DFT-PBEsol gives a (11-20)-oriented surface of AgAu2RhMg4 (No. 166) (d_slab = 4.5 Å) a work function of 3.8 eV.
DFT-HSE06 predicts that a (11-20)-oriented surface of PdVS2 (No. 187) (d_slab = 9.2 Å) has a calculated band gap of 0.0 eV.
MS-PBEl predicts that SnAu6Pd (No. 187) has a density of states within about 0.4 eV of the Fermi level of 0.333 states/eV per atom.
r²SCAN+rVV10 predicts that neutral calcium on the rubidium site in NiCaRb2F6 (No. 225) (30 atoms/cell) has a net spin moment of the cell of 5 μB and a largest spin moment on one atom of 1.709 μB.
DFT (LDA) gives a neutral indium self-interstitial in Ga2InB2As5 (No. 8) (30-atom simulation cell, with respect to the elemental phases) (remark: doubtful: it includes the strain energy of another functional's geometry) a defect formation energy of 1.0 eV.
DFT (LDA) gives SiC2N4 (Pn-3m) a calculated widest gap near the Fermi level of 4.180 eV and a calculated gap between filled and empty levels of 4.180 eV.
DFT-HSE06 predicts that the neutral oxygen vacancy in TaSrNO2 (No. 108) (40-atom simulation cell, with respect to the elemental phases) (remark: doubtful: it includes the strain energy of another functional's geometry) has a defect formation energy of 6.2 eV.
DFT-PBEsol gives a (010)-oriented surface of Ca5S4Se (No. 12) (d_slab = 8.0 Å) an ionization potential of 4.5 eV.
PET-OMAD-S (machine-learned potential) predicts that CuAg6 (No. 148) has a volume of 16 Å³ per atom.
DFT-PBEsol predicts that Bi substituting for Se (site 1 of 3) in Ag3PSe4 (Pmn21) (1 in 16) has a substitution energy of 1.1 eV.
DFT-r2SCAN gives VZr3Te8 (No. 166) a density of states within about 0.4 eV of the Fermi level of 0.386 states/eV per atom.
DFT-PBEsol predicts that neutral iron on the titanium site in Pt2FeTi (No. 123) (32-atom simulation cell, with respect to the elemental phases) (remark: doubtful) has a defect formation energy of 2.1 eV.
DFT-PBEsol predicts that ZnCd2MgO4 (No. 65) has a mean distance from Mg to its 6 nearest neighbours of 2.252 Å.
DFT-HSE06 predicts that A15 RhNb3 has a density of states within about 0.4 eV of the Fermi level of 0.560 states/eV per atom.
DFT-r2SCAN gives the (100) surface of SrSeO3 (P21/m) (4.2 Å film) a surface energy of 0.7 J/m².
PET-OMAD-S (machine-learned potential) predicts that neutral tin on the titanium site in SnTi2WS8 (No. 12) (36-atom simulation cell, with respect to the elemental phases) has a defect formation energy of 3.0 eV.
DFT-PBEsol gives a sheet of HgTeCl a lattice constant a of 4.572 Å, a lattice constant b of 7.012 Å and a height between the outermost atoms of 3.281 Å.
rev-vdW-DF2 predicts that a sheet of Sb2SeTe2 (No. 2) (1L) has a calculated band gap of 0.7 eV. Experimentally, bulk Sb2SeTe2 (R-3m) has a band gap of 0.34 eV (296 K, optical transmission).
optB86b-vdW predicts that a sheet of Sn4PtS9Se (Cm) (2 layers) (remark: doubtful) has an ionization potential of 6.6 eV.
PBEsol+DMFT gives molybdenum substituting for manganese (next to 4 Co and 4 Mn) in SnCoMn2 (No. 216) (site fraction 1/16) a largest lasting moment of a d shell in the paramagnet of 3.190 μB and a largest instantaneous moment of a d shell of 3.420 μB.
DFT-PBEsol gives RhTi7 (No. 71) a bulk modulus of 131 GPa.
DFT-PBEsol gives a (001)-oriented surface of Sn2Sr5 (No. 15) (d_slab = 4.2 Å) a surface energy of 0.5 J/m².
r²SCAN+D3(BJ) gives a sheet of Sc2CF2 (No. 166) (1L) an ionization potential of 5.1 eV.
DFT-r2SCAN predicts that Ga2CuAgSe4 (No. 38) has an energy of formation of -0.5 eV per atom.